DFT results

When Ru2AuAl3 in Cmmm is calculated with r2SCAN meta-GGA, the CIE L* is 75, the CIE a* is 1, the CIE 1976 b* coordinate is 7 and the chroma C* is 7.
We ran r2SCAN+U on MgCoAs2O7 in P21/c and found that its Vzz(Mg) is -0.85 ×10²¹ V/m², its asymmetry parameter of the electric field gradient at Mg is 0.60, its magnitude of the Mg quadrupole coupling constant is 4.08 MHz, its max. NQR freq. (Mg) is 1.15 MHz, its Vzz(Co) is -8.43 ×10²¹ V/m² and its asymmetry parameter of the electric field gradient at Co is 0.68.
We ran r2SCAN meta-GGA on Ca2Ag4Al5 in #69 and found that its small-sphere absorption in water over the 400–700 nm range is 17 μm²/μm³ and its small-sphere absorption in water over the 700–1350 nm range is 4.9 μm²/μm³.
We ran r2SCAN meta-GGA on Sr2Ti6O11N2 in Cm and found that its VB1–VB2 splitting is 0.24 eV.
When Tl2CaCdF6 in #123 is calculated with r2SCAN meta-GGA, the VB1–VB2 splitting is 0.23 eV.
When Sr2InNbO6 in C2/m is calculated with r2SCAN meta-GGA, the bulk-to-shear modulus ratio is 2.27, the P-wave velocity VP is 6.54 km s⁻¹, the shear wave velocity is 3.44 km s⁻¹, the mean sound velocity vm is 3.85 km s⁻¹, the Debye temperature is 482 K and the minimal lattice thermal conductivity (k_min) is 1.3 W/(m·K).
In the lab, MoS2 (P63/mmc) shows a bulk modulus of 53.4 GPa (powder, energy-dispersive synchrotron XRD in a diamond anvil cell). In the lab, MoS2 (phase not stated) shows a pressure slope of the gap of 22.1 meV/GPa (monolayer, 298 K, mechanically exfoliated, on substrate, direct, photoluminescence). We ran r2SCAN+rVV10 on MoS2 (molybdenum disulphide) in #194 and found that its hydrostatic pressure coefficient of the energy gap is -40.0 meV/GPa, its computed change in band gap per unit volumetric strain is 1.22 eV, its computed volume deformation potential of the minimum direct band gap is -0.96 eV and its bulk modulus is 30.5 GPa.
When MgPt2Zn2 in #12 is calculated with r2SCAN meta-GGA, the unscreened Drude ħω_p is 7.05 eV, the minimum unscreened plasma energy over polarizations is 6.69 eV, the lowest plasmon energy is 15.71 eV, the negative of the ratio of the real to the imaginary part of the permittivity at 633 nm is 0.71, the solar energy absorption of an opaque layer is 32 % and the VLT (10 nm film) is 36 %.
We ran r2SCAN meta-GGA on TbZn12 in I4/mmm and found that its mean imaginary part of the interband dielectric function from 800 to 2500 nm is 42.
When CoPtSe4 in #10 is calculated with r2SCAN+rVV10, the DOS at the Fermi level (SOC included) is 0.25 per eV per atom.
When La6IrPd2 in #14 is calculated with r2SCAN meta-GGA, the cell volume per atom is 31.7 A^3/atom.
When Eu2TeI2 in #166 is calculated with r2SCAN+rVV10, the Vzz(I) is -1.03 ×10²¹ V/m², the asymmetry parameter of the electric field gradient at I is 0.00, the magnitude of the I quadrupole coupling constant is 17.2 MHz and the max. NQR freq. (I) is 5.17 MHz.
We ran HSE06 hybrid DFT on LaScO2S in #99 and found that its computed Eg^dir is 4.77 eV and its computed Eg (with SOC) is 4.30 eV.
When C9H17NO6 in #4 is calculated with r2SCAN+rVV10, the avg. Bader vol. (C) is 7.1 Å^3, the avg. Bader vol. (H) is 5.0 Å^3, the avg. Bader vol. (O) is 15.6 Å^3 and the avg. Bader vol. (N) is 10.3 Å^3.
We ran r2SCAN+rVV10 on Tl3Re2OBr10 in #139 and found that its Tl 6s electron count per atom (filled states) is 2.0, its barycentre of the filled part of the Tl 6s band referenced to the valence band edge Ev is -4.17 eV, its Tl 6p electron count per atom (filled states) is 0.6, its barycentre of the filled part of the Tl 6p band referenced to the valence band edge Ev is -2.89 eV, its Re 5d electron count per atom (filled states) is 5.0 and its barycentre of the filled part of the Re 5d band referenced to the valence band edge Ev is -3.42 eV.
We ran r2SCAN meta-GGA on Sr3Pd2Cu4 in C2/m and found that its Sr 4d PDOS at EF (states/eV/Sr atom) is 0.39, its Pd 4d PDOS at EF (states/eV/Pd atom) is 0.18 and its Cu 3d PDOS at EF (states/eV/Cu atom) is 0.094.